First-principles data

BaSO4 (Pnma) by r2SCAN → mean on-site force constant Φ_ii of Ba 88 N/m, mean on-site force constant Φ_ii of S 1233 N/m, mean on-site force constant Φ_ii of O 351 N/m
monoclinic P2 S7 (P2₁/c), free carriers (electrons) by HSE06 + spin-orbit coupling → peak relaxation-time-normalized power factor at 300 K 8.6 ×10¹⁰ W/(m K² s), peak relaxation-time-normalized power factor at 600 K 13 ×10¹⁰ W/(m K² s), peak relaxation-time-normalized power factor at 900 K 15 ×10¹⁰ W/(m K² s)
rhombohedral B2 Ba2 Mn1 O6 (R-3m) by r2SCAN+U → mean on-site force constant Φ_ii of Ba 111 N/m, mean on-site force constant Φ_ii of Mn 131 N/m, mean on-site force constant Φ_ii of B 587 N/m, mean on-site force constant Φ_ii of O 276 N/m
rhombohedral Li1 Nb1 O2 (R3m), at 600 K by r2SCAN → lattice thermal conductivity along the a axis within a single 100 nm grain 9.4 W/(m·K), lattice contribution to the thermal conductivity along b within one grain of size 100 nm 9.4 W/(m·K), lattice thermal conductivity along the c axis within a single 100 nm grain 2.5 W/(m·K)
hexagonal Ag1 Ca1 Sb1 (P6₃mc) by HSE06 → high-frequency dielectric constant 12.8, RI 3.57, birefringence magnitude 0.008, sub-bandgap reflectance 0.317, electronic polarisability 14.0 Å³ per formula unit
trigonal Bi2 Sn2 Te5 (P-3m1), at 300 K by r2SCAN+rVV10 → lattice thermal conductivity along the a axis 1.8 W/(m·K), lattice thermal conductivity κ_l in the b direction 1.8 W/(m·K), c-axis lattice thermal conductivity 0.66 W/(m·K)
cubic Au2 Er1 In1 (Fm-3m) by r2SCAN → pressure coefficient of the highest-frequency mode 2.6 cm-1/GPa, −d ln ω_max/d ln V 2.40, lowest Grüneisen parameter among modes from 50 cm-1 upward 2.4, B 107 GPa
monoclinic Cs1 Ga3 S5 (P2₁/c), at 600 K by r2SCAN+rVV10 → median MFP of heat-carrying phonons 12 nm, median v_g of heat-carrying phonons 1.7 km s⁻¹, median heat-carrier lifetime 6.9 ps
Fe13Si3 (Pm-3m) by PBEsol → electrical resistivity at 300 K 31.0 μΩ·cm
G-type La₂Si₂O₇, at 300 K by r2SCAN → cubic anharmonic force as a percentage of the harmonic force at classical thermal displacements 14, percentage of the inverse lifetime of heat-carrying phonons due to four-phonon collisions 10, percentage contribution of tunneling to thermal conductivity 33
Cu2MgCr4S8 (R-3m) by r2SCAN (remark: may be too low, without LO-TO splitting) → frequency of the highest phonon mode 423 cm-1
L10 MnPt, at 600 K by r2SCAN → cubic anharmonic force as a percentage of the harmonic force at classical thermal displacements 22, percentage of the inverse lifetime of heat-carrying phonons due to four-phonon collisions 16, percentage contribution of tunneling to thermal conductivity 1
Ba5OSe4 (I4), electrons by r2SCAN + spin-orbit coupling → absolute Seebeck coefficient S(T = 900 K) at doping level N = 1e+18 cm⁻³ -662 μV K⁻¹, absolute Seebeck coefficient S(T = 900 K) at doping level N = 1e+19 cm⁻³ -464 μV K⁻¹, absolute Seebeck coefficient S(T = 900 K) at doping level N = 1e+20 cm⁻³ -270 μV K⁻¹, absolute Seebeck coefficient S(T = 900 K) at doping level N = 1e+21 cm⁻³ -102 μV K⁻¹
monoclinic Nd1 S2 (P2₁/c), at 300 K by r2SCAN → median MFP of heat-carrying phonons 21 nm, median v_g of heat-carrying phonons 2.5 km s⁻¹, median heat-carrier lifetime 8.2 ps
Sr2ZnSi2O7 (P-421m) by r2SCAN (remark: without LO-TO splitting) → highest-frequency Γ mode without LO–TO splitting 1008 cm-1 [experiment: highest zone-centre phonon 1007 cm⁻¹ (powder, FT-IR absorption in KBr discs)]
enstatite (MgSiO₃) by r2SCAN → mean on-site force constant Φ_ii of Mg 176 N/m, mean on-site force constant Φ_ii of Si 744 N/m, mean on-site force constant Φ_ii of O 337 N/m
monoclinic O5 V2 (C2/m), at 600 K by r2SCAN+rVV10 → κ-weighted median phonon group velocity for transport along the least conductive direction 2.0 km s⁻¹, median relaxation time τ of the heat carriers in the most thermally resistive direction 1.1 ps
orthorhombic Cu1 Rh1 S4 Sn1 (Imma), free carriers (electrons) by HSE06 + spin-orbit coupling → peak relaxation-time-normalized power factor at 300 K 15 ×10¹⁰ W/(m K² s), peak relaxation-time-normalized power factor at 600 K 50 ×10¹⁰ W/(m K² s), peak relaxation-time-normalized power factor at 900 K 85 ×10¹⁰ W/(m K² s)
monoclinic Al1 La1 S4 Sr1 (P2₁/m), free carriers (electrons) by r2SCAN + spin-orbit coupling → absolute Seebeck coefficient S(T = 600 K) at doping level N = 1e+18 cm⁻³ -531 μV K⁻¹, absolute Seebeck coefficient S(T = 600 K) at doping level N = 1e+19 cm⁻³ -335 μV K⁻¹, absolute Seebeck coefficient S(T = 600 K) at doping level N = 1e+20 cm⁻³ -153 μV K⁻¹, absolute Seebeck coefficient S(T = 600 K) at doping level N = 1e+21 cm⁻³ -38 μV K⁻¹
tetragonal Eu1 Li1 P1 S4 (I4₁/acd) by r2SCAN and HSE06 → highest polar LO phonon frequency 587 cm-1
monoclinic As4 Ca3 Sr2 (P2₁/c) by r2SCAN+rVV10 → frequency of the highest phonon mode 252 cm-1, maximum longitudinal phonon frequency at the Gamma point 252 cm-1, phonon band center 140 cm-1, Debye temperature from the first moment of the phonon density of states 269 K, widest gap in the phonon density of states 0 cm-1, ZPE 26.1 meV/atom
orthorhombic Ca2 Ga2 O5 (Ima2), at 300 K by r2SCAN → lattice thermal conductivity along the a axis 3.8 W/(m·K), lattice thermal conductivity κ_l in the b direction 3.7 W/(m·K), c-axis lattice thermal conductivity 3.8 W/(m·K)
orthorhombic Be1 Cr1 Cs1 Se3 (Cmcm) by r2SCAN+rVV10 → square root of the a-axis mean-square displacement of Cs at 298 K 0.117 Å, rms displacement of Cs along the b axis at 298 K 0.123 Å, Cs c-axis RMS displacement at 298 K 0.160 Å, square root of the a-axis mean-square displacement of Be at 298 K 0.105 Å, rms displacement of Be along the b axis at 298 K 0.114 Å, Be c-axis RMS displacement at 298 K 0.100 Å
monoclinic Ca2 O12 Si4 Zr1 (P2₁/m) by r2SCAN → volume 13.5 Å3/atom
monoclinic Ba1 F1 S1 (C2/m) by r2SCAN → square root of the a-axis mean-square displacement of F at 298 K 0.114 Å, rms displacement of F along the b axis at 298 K 0.115 Å, F c-axis RMS displacement at 298 K 0.121 Å
pyr-FeF₃ by r2SCAN+U → net magnetic moment μ 0.00 μB per atom
tetragonal Ag1 In1 Mg2 Se4 (I-42m) by r2SCAN + spin-orbit coupling → undoped Seebeck coefficient at 900 K in the density-of-states scattering model -897 μV K⁻¹
monoclinic F2 O9 Pb2 Ti4 (C2/m), at 300 K by r2SCAN → median MFP of heat-carrying phonons 1.4 nm, median v_g of heat-carrying phonons 2.1 km s⁻¹, median heat-carrier lifetime 0.70 ps
SiO2 (C2/m) by r2SCAN (remark: has imaginary modes) → high-frequency dielectric constant 2.02, RI 1.42, birefringence magnitude 0.014, sub-bandgap reflectance 0.030, electronic polarisability 2.99 Å³ per formula unit, highest polar LO phonon frequency 1273 cm-1 [experiment: SiO2 (amorphous): electronic permittivity 2.13 (293 K, square of refractive index); SiO2 (amorphous, fused quartz): refractive index 1.47 (approximate); SiO2 (quartz, P3121): size of the birefringence 0.009 (amethyst quartz)]
MnB4O7 (Cmcm), at 300 K by r2SCAN+U → lattice thermal conductivity 24 W/(m·K), lattice thermal conductivity κ_l in the absence of isotopic disorder 24 W/(m·K), lattice thermal conductivity of a polycrystal with 100 nm grains 12 W/(m·K), lattice thermal diffusivity (D_lat) 9.0 mm²/s, C_V 2.70 MJ/(m³ K), specific-heat-weighted anharmonic phonon linewidth in percent of frequency 0.85
orthorhombic Cu1 Er1 Pb1 Se3 (Pnma) by r2SCAN (remark: without LO-TO splitting) → highest-frequency Γ mode without LO–TO splitting 203 cm-1
stannite Cu₂HgSiTe₄ (I-42m) by r2SCAN+rVV10 → isochoric specific heat capacity (298 K) 0.219 J g⁻¹ K⁻¹